Q: What does DFT (PBEsol) give for the (101) facet of tetragonal Co5GaAl4 [P4/mmm] (t_film = 11.1 Å)?
A: The computed band-gap energy is 0.00 eV.

Q: What does hybrid DFT (HSE06) give for the (100) facet of orthorhombic strontium zinc oxide [Pnma] (t_film = 14.5 Å) (remark: doubtful: the cells may differ in a second way, such as a distortion that only some of them made, so their differences needn't come from the stated change)?
A: The computed min. direct gap is 2.476 eV.
As measured, SrZnO2 (Pnma) has a band gap of 3.95 eV (nanostructure, optical absorption edge).